crystal; symmetry; case; functional; remark; result; experimental value
Sc2CF2; P-3m1; -; DFT-r2SCAN; -; B_0 70 GPa; -
Ru4Ba3O12(310); Im-3m; -; DFT-r2SCAN; -; E_surf 0.92 J/m2; -
LaN; I4mm; -; DFT-HSE06; -; calculated direct gap E_g^dir 0.92 eV; -
La4LuBiV6O24; F222; -; DFT-HSE06; -; lattice thermal conductivity (LTC) along the highest-LTC direction, HSE06-BTE, 300 K 2.01 W m⁻¹ K⁻¹; -
MnB; I4_1/amd; -; DFT-r2SCAN; -; B_0 250 GPa; -
PtTe; R-3m; -; r²SCAN+D4; -; volume per atom 23.9 A^3/atom; volume 22.65 Å³/atom (diffraction)
BeMgS2; Pna2_1; -; DFT-r2SCAN; -; magnetization M 0.00 μB per atom; -
Al9O3N7; R3m; -; DFT-r2SCAN; -; "calculated density 3.39 g/cc; E_compound − E_competing phases 76 meV per atom; E_coh per atom 5.91 eV atom⁻¹"; Al9O3N7 (27R, R-3m): density 3.306 g/cm³ (calculated from lattice parameters)
Cd2Si2AsP3(30-1); C2; -; DFT-r2SCAN; -; ionization energy 5.43 eV; -
ZnHg3S4; P3_121; -; r²SCAN's bands fitted to HSE06's (with spin-orbit coupling); -; band gap used in the calculation (HSE06 with spin-orbit coupling) 1.38 eV; -
Sn3InGeTe5; R3m; -; r²SCAN+rVV10; -; magnetization M 0.00 μB per atom; -
Sn2Ta; P6_222; -; DFT-r2SCAN; -; formation enthalpy 0.13 eV atom⁻¹; -
PtPbS3; Pnma; temperature: 300; Boltzmann equation in r²SCAN+rVV10; -; "lattice thermal conductivity (κ_xx + κ_yy + κ_zz)/3 at 300 K (r2SCAN, BTE) 3.75 W m⁻¹ K⁻¹; smallest principal value of the lattice thermal conductivity tensor at 300 K from the Boltzmann transport equation with r²SCAN 1.25 W m⁻¹ K⁻¹; max-to-min anisotropy ratio of the phonon thermal conductivity at 300 K from r²SCAN BTE calculations 6.61; average phonon linewidth-to-frequency ratio at 300 K from the Boltzmann transport equation with r2SCAN 1.40 %; off-diagonal share of the lattice thermal conductivity at 300 K from r2SCAN Boltzmann transport 3.00 %"; -
TiHfRa2O6(110); Fm-3m; -; DFT-r2SCAN; -; E_surf 1.21 J/m2; -
TiGeO4; I4_1md; -; DFT-HSE06; -; volume per atom 9.8 A^3/atom; -
BiSiTe3; R-3; -; HSE06+D3; with a line 98% as strong at 362 cm⁻¹; strongest IR-active phonon frequency from the HSE06 hybrid functional 86 1/cm; -
WVSi4N8; Pmma; -; DFT-r2SCAN; -; B_0 107 GPa; -
chalcopyrite SnMgP2(211); -; -; DFT-r2SCAN; -; E_surf 0.88 J/m2; -
rock-salt TiC; Fm-3m; spin-orbit: if heavy; linear response in r²SCAN; -; λ 0.21; -
Ca2Ti3O8; C2/m; -; PBE0; -; static relative permittivity 43.9; -
WHgS2; P-3m1; -; Meep, on r²SCAN+rVV10; -; "dense-line contrast of the mask 96.7 %; best focus (BF) difference between two pitches on the photomask 5.7 nm"; -
TaBaO3; Pm-3m; -; DFT-r2SCAN; -; variation of reflectance R with polarisation at 633 nm 0 points; -
NaYO2; R-3m; -; DFT-r2SCAN; -; calculated direct gap E_g^dir 5.16 eV; -
TaTiB2; I4_1md; -; Meep, on r²SCAN; -; "dense-line contrast of the mask 96.4 %; best focus (BF) difference between two pitches on the photomask 5.5 nm"; -
CdMgSb2; P2_12_12_1; temperature: 300; DFT-r2SCAN; -; "maximum directional lattice thermal conductivity at 300 K from the Boltzmann transport equation with r2SCAN 2.03 W m⁻¹ K⁻¹; direction-averaged phonon thermal conductivity of the isotopically pure crystal at 300 K from the Boltzmann transport equation with r2SCAN 1.87 W m⁻¹ K⁻¹; relative weight of four-phonon processes in the scattering of heat-conducting phonons at 300 K (r2SCAN Boltzmann transport) 9.0 %; phonon mean-free-path at a normalised accumulated thermal conductivity of 0.5 at 300 K (Peierls–Boltzmann equation, r²SCAN) 112.8 nm; aa component of the lattice thermal conductivity tensor at 300 K (BTE with r2SCAN force constants) 2.03 W m⁻¹ K⁻¹; b-axis lattice thermal conductivity at 300 K from the Boltzmann transport equation with r2SCAN 1.69 W m⁻¹ K⁻¹"; -
Mg7Dy; Cmcm; -; DFT-r2SCAN; -; volume per atom 24.0 A^3/atom; -
Hf3ON3Cl; R-3m; wavelength: 248, thickness: 2000, diameter: 50, bias: 3, gap: HSE06, bands: semilocal; a photodiode's simulation (drift-diffusion, with HSE06's gap and AMSET on r²SCAN's bands); -; "photodiode 3 dB bandwidth 2.43 GHz; quantum efficiency at a wavelength of 248 nm 100 %; bandwidth × quantum efficiency 2.43 GHz; saturation current density J_sat 271.3 A/cm²"; -
InMgPbNaSe4; Imma; -; DFT-r2SCAN; -; formation enthalpy -1.00 eV atom⁻¹; -
Pb4SrTe5; Immm; wavelength: 850, thickness: 600, diameter: 5, bias: 1.2, gap: HSE06, bands: hse06; HSE06, with r²SCAN's spin-orbit correction; -; calculated photodiode E_g 0.60 eV; -
Ag3Zn5Al3; R3m; -; DFT-r2SCAN; -; formation enthalpy 0.00 eV atom⁻¹; -
LiBiTe2O8; C2/c; -; DFT-r2SCAN; -; formation enthalpy -1.24 eV atom⁻¹; -
ZnYSi; P-6m2; spin-orbit: if heavy; DFT-r2SCAN; -; "ρ_ph(300 K) along the best-conducting direction (r2SCAN, SOC-corrected where applicable) 19.80 μΩ cm; resistivity anisotropy ρ_max/ρ_min (r2SCAN, with any spin-orbit correction) 1.79; phonon-limited resistivity at 77 K from the Ziman formula (r2SCAN, including any spin-orbit correction) 3.69 μΩ cm; temperature coefficient of the phonon-limited resistivity at 300 K (r2SCAN, with any spin-orbit correction) 0.365 % per K; electron transport relaxation time τ_tr at 300 K (Drude model, r2SCAN, incl. any SOC correction) 10.5 fs; Drude plasma frequency from r2SCAN, SOC-corrected where applicable 4.48 eV"; -